Simulation summary

Q: What does HSE06 give for ordered Ba0.5Sr0.5Co2O4 [P-3, #147] (-1.5% uniaxial strain along [0001])?
A: The net magnetic moment μ is 0.29 Bohr magnetons per atom.

Task: estimate the TM result for Bi10 Hf1 La6 Nb1 [P-31m, #162].
Answer: average DOS within approximately ±0.4 eV of the Fermi level 0.510 states/eV per atom

Q: What does PBEsol give for C1 La3 P1 [Cmcm, #63]?
A: The bulk elastic modulus is 66 GPa.

Task: estimate the MS-PBEl result for Au4 Mg3 Nb1 [P4/mmm, #123] (+2% biaxial strain in the (001) plane, other dimensions held).
Answer: average DOS within approximately ±0.2 eV of the Fermi level 0.417 states/eV per atom, strain energy per atom 9.308 meV atom⁻¹ and mean biaxial stress (tension positive) 4.153 GPa

Task: estimate the SevenNet-0 (machine-learned potential) result for ordered HfSn0.5Ge0.5O4 [Pmmm, #47].
Answer: speed of sound (shear waves, polycrystal) 3.388 km/s and Debye temperature from elastic constants 492.2 K

Task: estimate the r2SCAN result for La1 Na1 O6 Ta2 [Fm-3m, #225].
Answer: density 8.013 g cm⁻³, mean nearest-neighbor separation 2.168 Å, a-axis lattice constant 8.009 Å and average distance from the Na site to its 12 nearest neighbors 2.832 Å

Task: estimate the DD-r2SCANH result for Al1 B2 Lu1 O6 [R-3, #148].
Answer: calculated VBM–CBM gap 9.37 eV

Task: estimate the revTPSS result for Nb1 Pt2 [Immm, #71] (remark: doubtful: it includes the strain energy of another functional's geometry).
Answer: formation energy per atom -0.69 eV atom⁻¹

Q: What does MACE-MPA-0 (machine-learned potential) give for As2 Mo1 Ni9 [P4/mmm, #123]?
A: The formation energy per atom is -0.09 eV atom⁻¹.

Task: estimate the r2SCAN result for Cr1 O12 W3 [Cm, #8] (+2% biaxial strain in the (001) plane).
Answer: d_max from W to its first coordination shell 2.259 Å and strain component in the direction normal to (001) -2.404 %

Task: estimate the OFR2 result for Mg3 Se2 Te1 [Immm, #71] (-1% biaxial strain in the (010) plane).
Answer: calculated direct band gap 1.211 eV

Q: What does PBEsol give for Cu2 Dy1 Si2 [I4/mmm, #139] (+2% uniaxial strain along [001])?
A: The average volume per atom is 15.4 Å³ per atom.

Task: estimate the r2SCAN result for Be2 Mg1 S5 Zn2 [R3m, #160] (-3% biaxial strain in the (10-10) plane, other dimensions held).
Answer: conduction-band effective mass 0.42 m0

Task: estimate the PBEsol result for Au1 Cd1 K1 S2 [P2/c, #13] (remark: without LO-TO splitting).
Answer: highest Γ-point phonon frequency 342 cm⁻¹

Q: What does SOGGA11 give for Mg5 Sc3 [I4/mmm, #139]?
A: The average volume per atom is 24.6 Å³ per atom.

Task: estimate the CHGNet 0.3.0+D3(BJ) (machine-learned potential) result for Sb2 Te3 [P-3m1, #164] (+3% uniaxial strain along [1-100]).
Answer: average volume per atom 31.5 Å³ per atom
In experiments on unstrained Sb2 Te3 (R-3m), the volume is 31.24 Å³/atom (diffraction).